Simulation summary

Crystal, Symmetry, experiment, Functional, Length of lattice vector a [Å]
TiCu3LiS4, "P-43m, No. 215", "a = 5.506 Å (single crystal, 293 K, single-crystal X-ray diffraction)", SCAN, 5.456
L21 InZrPd2, -, "a = 6.536 Å (polycrystal, powder XRD)", rev-vdW-DF2, 6.582